* GeSi3 (P-4m2): HSE06, with r²SCAN's spin-orbit correction computed band gap Eg in the photovoltaic cell 0.87 eV
* zinc-blende GaAs (F-43m): AFQMC on the volume (with the RPA's size correction) auxiliary-field QMC bulk modulus B 82.9 GPa, volume from auxiliary-field quantum Monte Carlo 22.53 Å³ per atom, volume correction ΔV/V from AFQMC -0.9 %; vs lab value: bulk modulus = 74.66 GPa (298 K, isothermal), volume = 22.59 Å³/atom (diffraction)
* Cu₂HfP₂ (P3̄m1): r²SCAN ρ 8.03 g/cc, ΔE vs. competing phases -64 meV atom⁻¹, E_coh 4.90 eV/atom, total DOS at the Fermi energy 0.10 per eV per atom
* Cs2CoSe2 (Ibam): r²SCAN volume per atom 35.4 Å³ per atom
* AgCa (Cmcm), compare: elements: DFT-LDA volume in the local-density approximation 24.46 Å³ per atom, LDA formation energy -0.340 eV/atom; vs lab value: volume = 27.05 Å³/atom (diffraction), formation enthalpy = -56 kJ/mol (by solution calorimetry)
* Fe₆Ga₆Hf (Immm): the RPA on formation and cohesion (on r²SCAN's orbitals) cohesive energy E_coh from ACFDT-RPA 3.98 eV/atom, RPA formation energy -0.286 eV/atom
* As₄Si₂Sr₃ (C2/c): r²SCAN magnetization M 0.00 μB/atom
* Co₃ScTi₂(103) surface (P4/mmm): r²SCAN surface energy per unit area 2.20 J/m^2
* MnSi₂Zr (Pbam): r²SCAN+DMFT at 600 K with a fixed double counting magnetic-ion PDOS normalized to the total DOS at the poorer DMFT gap edge (0 when the gap is absent or determined by a wide band) 0.00 %
* Hf₃Si₂ (P4/mbm): r²SCAN magnetization M 0.00 μB/atom
* Sb₃Sn₃Ti₁₀(101̄0) surface (P6̄2m): GGA-PBEsol electron work function 4.40 eV
* CaGeLi₂Se₄(100) surface (I4̄2m): r²SCAN ionization energy 6.44 eV
* K2PbF4 (Pbam): r²SCAN volume per atom 19.2 Å³ per atom
* Br₂Cl₆I₃Sb (P1̄): r²SCAN+rVV10 magnetization M 0.00 μB/atom
* SrNiH6 (R-3m): r²SCAN shear elastic modulus 14 GPa, elastic modulus 37 GPa
* MoPbTi₂ (P4/mmm): r²SCAN magnetization M 0.00 μB/atom